DFT results

We ran DFT-PBEsol on TiCu4Te4 (I-42m) (at 8 GPa) and found that its lowest zone-center optical phonon frequency (negative if imaginary) is 53.45 cm⁻¹.
We ran DFT-r2SCAN on Ga3Co2Mn (P4/mmm) (-3.6% biaxial strain in the (110) plane) and found that its total magnetic moment per atom is 0.42 μB per atom.
When Si4S7O (P1) is calculated with DFT-PBEsol (remark: without LO-TO splitting), the highest-frequency Γ mode without LO–TO splitting is 963 cm⁻¹.
When VNbN2 (P3m1) is calculated with PET-MAD-S 1.6 (machine-learned potential), the E_form is -1.00 eV/atom.
We ran MN12-L on AlNiLa (P-62m) and found that its DOS within ~0.2 eV of E_F is 0.710 states/eV per atom.
When Zn3Cd2STe4 (R3m) is calculated with PBEsol+U (remark: doubtful: the gap is so narrow that the bands may be inverted), the directionally averaged hole effective mass (harmonic mean) is 0.160 mₑ.
When unstrained BiNbO4 (P-1) is measured, the band gap is 3.36 eV (powder, diffuse reflectance). We ran r2SCAN+D3(BJ) on bismuth niobate (Cmc2_1) (+0.75% uniaxial strain along [010]) and found that its calculated minimum direct energy gap is 3.149 eV.
We ran DFT-PBEsol on ScY4 (I4/m) and found that its ρ_0λ within the basal plane is 14.77 10⁻¹⁶ Ω m², its ρλ figure of merit for c-axis transport is 9.839 10⁻¹⁶ Ω m², its polycrystalline Poisson's ratio ν (Hill average) is 0.268, its polycrystalline longitudinal elastic wave velocity v_l is 4.080 km/s, its transverse acoustic velocity v_T in polycrystalline form is 2.299 km/s and its elastic Debye temperature θ_D is 247.0 K.
When Ir2CaAs2 (I4/mmm) (on the lattice of SrIr2As2) is calculated with DFT-PBEsol, the DOS within ~0.2 eV of E_F is 0.414 states/eV per atom.
We ran PET-OMat-S (machine-learned potential) on Pb3AuBa (I4mm) (remark: doubtful: it relaxed to a cell whose proportions differ from the given one's by over 8%) and found that its E_form is -0.39 eV/atom.
We ran DFT-r2SCAN on PdNbGeSi (Pmn2_1) and found that its DOS within ~0.2 eV of E_F is 0.749 states/eV per atom.
We ran DFT-r2SCAN on L12 titanium trialuminide (+1% biaxial strain in the (001) plane) and found that its DOS within ~0.2 eV of E_F is 0.560 states/eV per atom, its average band velocity magnitude at E_F is 5.347 10⁵ m/s, its strain energy is 2.307 meV/atom and its mean in-plane stress (negative in compression) is 2.295 GPa.
We ran DFT-PBEsol on AuCuTlRbI4 (C2) (remark: doubtful: the cell and its end members may not have kept one structure) and found that its enthalpy of mixing ΔH_mix from the I222 end members RbTlAu2I4 and RbTlCu2I4 is -4.757 meV/atom.
We ran DFT-HSE06 on SrBaTe2 (R-3m) (+1.5% uniaxial strain along [11-20]) (remark: without LO-TO splitting) and found that its highest-frequency Γ mode without LO–TO splitting is 131 cm⁻¹.
When Pd2PtTi (Cmcm) is calculated with DFT-PBEsol (remark: without LO-TO splitting), the highest-frequency Γ mode without LO–TO splitting is 233 cm⁻¹.
We ran DFT (LDA) on NbTa3S8 (R-3m) (on the lattice of Ta3NbSe8) and found that its calculated bandgap is 0.00 eV.